Co$_3$PtSi$_4$ in R3, no. 146
functional: GFN1-xTB (tight binding)
shear modulus (Hill average): 50.50 GPa
Young's modulus (Hill average): 135.9 GPa
elastic constant C11: 223.4 GPa
elastic constant C12: 124.4 GPa
elastic constant C13: 110.9 GPa
elastic constant C33: 188.2 GPa

Ge$_2$NbO$_6$Sc in Amm2, no. 38
functional: MACE-MPA-0 (machine-learned potential)
shear modulus (Hill average): 24.02 GPa
Young's modulus (Hill average): 65.23 GPa

Si$_4$VW$_2$Zr in Pm, no. 6
functional: SevenNet-l3i5 (machine-learned potential)
shear modulus (Hill average): 57.35 GPa
Young's modulus (Hill average): 156.6 GPa

Pd2Ni2SiGe3 in Pm
functional: MACE-MPA-0 (machine-learned potential)
shear modulus (Hill average): 51.72 GPa
Young's modulus (Hill average): 136.4 GPa

HgTa$_3$ in Pm$\bar{3}$m, no. 221
functional: PET-OMAD-S (machine-learned potential)
remark: doubtful: the cell is unstable against strain in DFT
shear modulus (Hill average): 42.38 GPa
Young's modulus (Hill average): 118.0 GPa
elastic constant C11: 194.7 GPa
elastic constant C12: 175.3 GPa
elastic constant C44: 99.56 GPa
Poisson's ratio (Hill average): 0.392

wurtzite GeSi in P6$_3$mc, no. 186
functional: PBEsol
shear modulus (Hill average): 56.08 GPa
Young's modulus (Hill average): 137.0 GPa
energy relative to the Pmm2 structure: 18.80 meV/atom
Poisson's ratio (Hill average): 0.221
Vickers hardness (empirical estimate): 8.468 GPa

rock salt NY in Fm$\bar{3}$m, no. 225
functional: PET-OMat-S (machine-learned potential)
shear modulus (Hill average): 118.7 GPa
Young's modulus (Hill average): 283.2 GPa
elastic constant C11: 304.8 GPa
elastic constant C12: 78.02 GPa
elastic constant C44: 122.4 GPa

KLaO$_6$Sn$_2$ in Fm$\bar{3}$m, no. 225
functional: PBE
shear modulus (Hill average): 85.37 GPa
Young's modulus (Hill average): 214.8 GPa
elastic constant C12: 80.63 GPa
elastic constant C44: 76.39 GPa
transverse speed of sound in a polycrystal: 3.721 km/s

AlIMgSe$_2$ in P2/m, no. 10
functional: PBE+D3(BJ)
shear modulus (Hill average): 15.47 GPa
Young's modulus (Hill average): 40.63 GPa
Poisson's ratio (Hill average): 0.313
longitudinal speed of sound in a polycrystal: 3.724 km/s
transverse speed of sound in a polycrystal: 1.942 km/s

AgAs$_4$Cu$_3$S$_4$ in Pm, no. 6
functional: PET-OMat-S (machine-learned potential)
shear modulus (Hill average): 22.90 GPa
Young's modulus (Hill average): 61.11 GPa

LiSrN in P42/mmc
functional: PBEsol
shear modulus (Hill average): 30.57 GPa
Young's modulus (Hill average): 78.23 GPa
elastic constant C11: 116.6 GPa
elastic constant C12: 25.45 GPa
elastic constant C13: 33.35 GPa

half-Heusler NiSbTb in F$\bar{4}$3m, no. 216
functional: PBEsol
shear modulus (Hill average): 57.46 GPa
Young's modulus (Hill average): 144.3 GPa
elastic constant C11: 201.0 GPa
elastic constant C12: 47.04 GPa
elastic constant C44: 47.17 GPa
largest spin moment on one atom: 5.804 μB

Hf$_2$N$_4$NbTi in Imma, no. 74, Imma order with 62% unlike pairs
functional: PET-MAD-S 1.6 (machine-learned potential)
shear modulus (Hill average): 113.4 GPa
Young's modulus (Hill average): 293.1 GPa
highest zone-centre vibration of the computed cell: 587.4 cm⁻¹
energy relative to the P2/m order: 10.79 meV/atom
Poisson's ratio (Hill average): 0.292
longitudinal speed of sound in a polycrystal: 6.059 km/s

GaIn$_2$Sb$_3$ in Imm2, no. 44
functional: LDA
shear modulus (Hill average): 25.43 GPa
Young's modulus (Hill average): 65.05 GPa
Poisson's ratio (Hill average): 0.279
Vickers hardness (empirical estimate): 3.840 GPa
longitudinal speed of sound in a polycrystal: 3.780 km/s
transverse speed of sound in a polycrystal: 2.092 km/s

Co$_2$Sb$_2$TiZr in P$\bar{4}$m2, no. 115
functional: PET-OMat-S+D3(BJ) (machine-learned potential)
shear modulus (Hill average): 82.19 GPa
Young's modulus (Hill average): 207.8 GPa
elastic constant C11: 254.9 GPa
elastic constant C12: 111.3 GPa
elastic constant C13: 75.15 GPa
elastic constant C33: 288.4 GPa

Pb$_2$SSe in R$\bar{3}$m, no. 166
functional: LDA
shear modulus (Hill average): 35.64 GPa
Young's modulus (Hill average): 89.71 GPa
elastic constant C11: 107.4 GPa
elastic constant C12: 31.18 GPa
elastic constant C13: 47.63 GPa

Co$_8$MoTi$_3$ in R3m, no. 160
functional: SevenNet-l3i5 (machine-learned potential)
shear modulus (Hill average): 78.20 GPa
Young's modulus (Hill average): 208.9 GPa
elastic constant C11: 325.4 GPa
elastic constant C12: 163.4 GPa
elastic constant C13: 147.7 GPa
elastic constant C33: 335.1 GPa

GaInS$_2$ in P$\bar{6}$m2, no. 187, on the lattice of InGaSe2
functional: MACE-MPA-0+D3(BJ) (machine-learned potential)
shear modulus (Hill average): 15.24 GPa
Young's modulus (Hill average): 34.26 GPa
elastic constant C11: 66.39 GPa
elastic constant C12: 16.88 GPa
elastic constant C13: -1.86 GPa
elastic constant C33: 16.12 GPa

cubic GeTe in Fm-3m
functional: MACE-MPA-0 (machine-learned potential)
shear modulus (Hill average): 32.27 GPa
Young's modulus (Hill average): 79.42 GPa
elastic constant C11: 143.3 GPa
elastic constant C12: 2.03 GPa
elastic constant C44: 17.91 GPa
Poisson's ratio (Hill average): 0.231
experiment: GeTe (R3m): shear modulus 23.4 GPa (ultrasonic pulse-echo time of flight), Poisson's ratio 0.27 (resonant ultrasound spectroscopy at room temperature); GeTe (rhombohedral, R3m): Young's modulus 58.5 GPa (ceramic, 300 K, derived from ultrasonic sound velocities)

ScAl5N6 in C2/m
functional: PET-OMat-S+D3(BJ) (machine-learned potential)
shear modulus (Hill average): 189.8 GPa
Young's modulus (Hill average): 460.1 GPa
Poisson's ratio (Hill average): 0.212
longitudinal speed of sound in a polycrystal: 11.15 km/s
transverse speed of sound in a polycrystal: 6.741 km/s
elastic Debye temperature: 1077 K

O$_3$W in P4/nmm, no. 129
functional: PET-OMat-S (machine-learned potential)
remark: doubtful
shear modulus (Hill average): 124.4 GPa
Young's modulus (Hill average): 312.8 GPa
elastic constant C11: 380.0 GPa
elastic constant C12: 243.4 GPa
elastic constant C13: 30.52 GPa
elastic constant C33: 566.4 GPa

Ag
functional: GFN1-xTB (tight binding)
shear modulus (Hill average): 22.04 GPa
Young's modulus (Hill average): 62.07 GPa
elastic constant C11: 131.3 GPa
elastic constant C12: 103.7 GPa
elastic constant C44: 30.15 GPa
Poisson's ratio (Hill average): 0.408
experiment: shear modulus 28 GPa (fcc), Young's modulus 75.8 GPa (fcc, average), C11 120 GPa (fcc, single crystal, 298 K), C12 94 GPa (fcc, single crystal, 300 K), C44 45.4 GPa (cubic, 298 K), Poisson's ratio 0.37 (fcc, annealed)

Cd$_3$S$_2$Se in I$\bar{4}$m2, no. 119
functional: PET-MAD-S 1.6 (machine-learned potential)
shear modulus (Hill average): 14.64 GPa
Young's modulus (Hill average): 40.43 GPa
elastic constant C11: 81.79 GPa
elastic constant C12: 36.48 GPa
elastic constant C13: 51.30 GPa
elastic constant C33: 66.21 GPa

cubic O$_3$PbTi
functional: PBEsol
shear modulus (Hill average): 102.8 GPa
Young's modulus (Hill average): 262.5 GPa
elastic constant C11: 328.6 GPa
elastic constant C12: 129.5 GPa
elastic constant C44: 105.0 GPa
experiment: C11 234 GPa (cubic paraelectric, 783 K), C44 62 GPa (cubic paraelectric, 783 K); O3PbTi (P4mm): Young's modulus 81 GPa (298 K)